1. CuAu-ordered AlGaN2 in P-4m2, P = 5 GPa: r²SCAN lattice constant a 3.117 Å, lattice constant c 4.389 Å, density 4.858 g/cm³, mean distance to the nearest neighbour 1.891 Å, shortest distance from N to its first shell of neighbours 1.877 Å, longest distance from N to its first shell of neighbours 1.936 Å
2. ZnRhV in P4/nmm, biaxial ε∥ = -3%, (001) plane: r²SCAN lattice constant a 2.884 Å, lattice constant c 9.483 Å, density 9.231 g/cm³, mean distance to the nearest neighbour 2.560 Å, shortest distance from Zn to its first shell of neighbours 2.621 Å, longest distance from Zn to its first shell of neighbours 3.295 Å
3. NiAs-type IrSn in P63/mmc, at 6 GPa: r²SCAN lattice constant a 3.940 Å, lattice constant c 5.592 Å, density 13.74 g/cm³, mean distance to the nearest neighbour 2.670 Å, shortest distance from Sn to its first shell of neighbours 2.670 Å, longest distance from Sn to its first shell of neighbours 2.670 Å; vs experiment: IrSn (NiAs type (B8), P63/mmc) at ambient pressure: a = 3.99, c = 5.57 Å
4. RbK4CuO2S in P4/mmm: HSE lattice constant a 5.218 Å, lattice constant c 9.070 Å, density 2.484 g/cm³, mean distance to the nearest neighbour 2.465 Å
5. CdI2-type vanadium diiodide: HSE06+D3 lattice constant a 4.101 Å, lattice constant c 6.873 Å, density 5.054 g/cm³, mean distance to the nearest neighbour 2.852 Å, shortest distance from V to its first shell of neighbours 2.852 Å, longest distance from V to its first shell of neighbours 2.852 Å; vs experiment: a = 4.058, c = 6.753 Å (CdI2 type), density = 5.25 g/cm³ (X-ray density)
6. BaCu3O4 in Cmmm: r²SCAN lattice constant a 5.508 Å, lattice constant b 10.97 Å, lattice constant c 3.954 Å, density 5.447 g/cm³, mean distance to the nearest neighbour 2.029 Å; vs experiment: a = 5.5, b = 10.98, c = 3.92 Å (diffraction, on the paper's own axes)
7. CoMgB in P4/nmm: r²SCAN lattice constant a 3.497 Å, lattice constant c 5.665 Å, density 4.509 g/cm³, mean distance to the nearest neighbour 2.208 Å
8. SnLa2Se in R-3m: GGA-PBEsol lattice constant a 4.427 Å, lattice constant c 21.74 Å, density 6.420 g/cm³, mean distance to the nearest neighbour 3.110 Å
9. chalcopyrite magnesium silicon arsenide in I-42d: HSE lattice constant a 5.920 Å, lattice constant c 10.69 Å, density 3.585 g/cm³, mean distance to the nearest neighbour 2.424 Å, shortest distance from Mg to its first shell of neighbours 2.621 Å, longest distance from Mg to its first shell of neighbours 2.621 Å; vs experiment: a = 5.908, c = 10.6 Å
10. Ga7P3As2Sb2 in R3m: r²SCAN lattice constant a 4.037 Å, lattice constant c 69.35 Å, density 4.958 g/cm³, mean distance to the nearest neighbour 2.433 Å
11. Ti2Sr2Ba2Te7Se in P1, P = 2 GPa: GGA-PBEsol lattice constant a 7.098 Å, lattice constant b 7.106 Å, lattice constant c 9.387 Å, density 5.623 g/cm³, mean distance to the nearest neighbour 2.734 Å, shortest distance from Te to its first shell of neighbours 2.549 Å
12. AuPdRhZr in Pmmm: r²SCAN lattice constant a 3.827 Å, lattice constant b 4.020 Å, lattice constant c 4.233 Å, density 12.69 g/cm³, mean distance to the nearest neighbour 2.775 Å, shortest distance from Zr to its first shell of neighbours 2.775 Å